Q: What does PET-OMat-S (machine-learned potential) give for the point defect Zn_Ga in a sheet of RhGaSe3 (1 of 4 replaced)?
A: The substitution energy is 0.5 eV.

Task: estimate the HSE06 result for the (001) face of gallium vanadate (GaVO4) in C2/m (6.2 Å thick).
Answer: mean distance to the nearest neighbour 1.765 Å, distance between the film's outermost nuclei 4.556 Å and shortest distance between two atoms 1.627 Å

Q: What does HSE06 give for the (10-10) face of Ba2Ag3In6 in P-62m (14.9 Å thick)?
A: The density of states within about 0.2 eV of the Fermi level is 0.303 states/eV per atom.

Task: estimate the HSE06 result for the (10-10) face of hafnium nitride (HfN) in P6_3/mmc (8.1 Å thick) (remark: doubtful: it includes the strain energy of another functional's geometry).
Answer: surface energy 2.2 J/m²

Q: What does r²SCAN+SOC give for the point defect Hf_Y in YPdZn in P31m (1 of 9 replaced) (remark: doubtful: it includes the strain energy of another functional's geometry)?
A: The substitution energy is 0.8 eV.

Task: estimate the r²SCAN result for a neutral Pt-on-Fe antisite (next to 5 Ni and 7 Pt) in Fe3Pt4PdNi4 in Pm (24-atom cell).
Answer: density of states within about 0.4 eV of the Fermi level 0.703 states/eV per atom, spin polarisation near the Fermi level -50.45 %, net spin moment of the cell 27.09 μB and largest spin moment on one atom 3.425 μB

Task: estimate the rMS-RPBEl result for the (110) surface of TiTaMnIr in F-43m (4.3 Å film).
Answer: density of states within about 0.2 eV of the Fermi level 0.820 states/eV per atom

Task: estimate the rev-vdW-DF2 result for Pd2Au5Ag2 in C2/m.
Answer: calculated band gap 0.0 eV

Q: What does AM05 give for the (001) face of Au5Cu6Zn in Immm (17.7 Å thick) (remark: doubtful: it includes the strain energy of another functional's geometry)?
A: The surface energy is 1.6 J/m².

Task: estimate the r²SCAN+rVV10 result for the (110) surface of Hf2Au3Cu in P4mm (4.9 Å film) (remark: doubtful).
Answer: density of states within about 0.2 eV of the Fermi level 0.299 states/eV per atom

Task: estimate the HSE06 result for the neutral point defect Pd_La in La2PdZnO6 in R-3 (30-atom supercell, elemental reference states).
Answer: defect formation energy 10.2 eV

Task: estimate the PET-OMat-S (machine-learned potential) result for Cu7GaAl4 in P-1.
Answer: volume 13 Å³ per atom

Q: What does EAM (force field) give for the (101) surface of W6Mo in I4/mmm (9.4 Å film)?
A: The surface energy is 3.0 J/m².

Task: estimate the GGA-PBEsol result for the point defect Ni_Co in zinc cobaltite (ZnCo2O4) in I4_1/amd (1 of 8 replaced).
Answer: lattice constant a 5.692 Å, lattice constant c 8.079 Å, mean distance from the doped site to its 6 nearest neighbours 1.948 Å and change in volume per atom 0.596 %

Q: What does r²SCAN give for Hf3TiMo2C4N2 in C2?
A: The volume is 11 Å³ per atom.

Q: What does GGA-PBEsol give for the (110) face of CrMnAl2 in P4mm (10.2 Å thick)?
A: The work function is 4.6 eV.

Task: estimate the GGA-PBEsol result for the neutral point defect V_O in Ca3RhFeO6 in R-3c (44-atom supercell, elemental reference states).
Answer: defect formation energy 3.5 eV

Q: What does r²SCAN+D3(BJ)-ATM give for the (11-20) face of RhAl3S6 in R-3 (6.0 Å thick)?
A: The ionization potential is 6.1 eV.

Task: estimate the r²SCAN result for the point defect Te_Al in C54 RuAl2 (1 of 32 replaced).
Answer: calculated widest gap near the Fermi level 0.275 eV and calculated gap between filled and empty levels 0.000 eV
When undoped RuAl2 (Fddd) is measured, the band gap is 0.3 eV (polycrystal, 95% dense, Arrhenius fit of resistivity above 500 K).

Task: estimate the HSE06 result for a film, in (110) orientation, of Nb3Au2 (thickness of about 10 Å, with substitution of the outermost Nb by V).
Answer: calculated band gap 0.0 eV

Task: estimate the HSE12s+SOC result for the neutral point defect H_i in ordered Ba0.5Sr0.5Mg2 in F-43m (simulation box of 24 atoms).
Answer: density of states within about 0.4 eV of the Fermi level 0.678 states/eV per atom

Q: What does r²SCAN give for the (100) face of RbSrSb in P4/nmm (8.4 Å thick)?
A: The calculated band gap is 0.9 eV.

Q: What does r²SCAN give for the point defect Ca_Y in cubic Laves phase YCo2 in Fd-3m (1 of 8 replaced)?
A: The lattice constant a is 7.182 Å, the mean distance from the doped site to its 16 nearest neighbours is 3.025 Å and the change in volume per atom is 0.228 %.

Q: What does LDA give for the (11-20) surface of CuInS2 in R3m (7.8 Å film) (remark: doubtful: it includes the strain energy of another functional's geometry)?
A: The surface energy is 0.5 J/m².

Q: What does r²SCAN give for the (110) face of K2MnH6 in Fm-3m (8.6 Å thick)?
A: The surface energy is 0.2 J/m².

Task: estimate the PET-MAD-S 1.6 (machine-learned potential) result for Ir3S8 in R-3.
Answer: volume 17 Å³ per atom

Task: estimate the HSE06 result for YPdGa in Pnma (remark: doubtful: it includes the strain energy of another functional's geometry).
Answer: energy of formation -1.0 eV per atom

Task: estimate the GGA-PBEsol result for CoPTe in P2_1/c.
Answer: bulk modulus 135 GPa

Q: What does GGA-PBEsol give for the (001) face of Cu2Ge in P4/nmm (11.9 Å thick)?
A: The surface energy is 1.0 J/m².

Q: What does r²SCAN+rVV10 give for NiCu2Sn4 in R-3m?
A: The calculated band gap is 0.0 eV.

Q: What does TM give for Ti2MoCu in Fm-3m (remark: doubtful: it includes the strain energy of another functional's geometry)?
A: The energy of formation is -0.1 eV per atom.

Q: What does r²SCAN+rVV10 give for Ag substituting for Ge (site 2 of 2) in ScGe2BiSe5 in P3m1 (1 in 8)?
A: The lattice constant a is 3.898 Å, the lattice constant c is 17.07 Å, the mean distance from the doped site to its 3 nearest neighbours is 2.616 Å and the change in volume per atom is -1.432 %.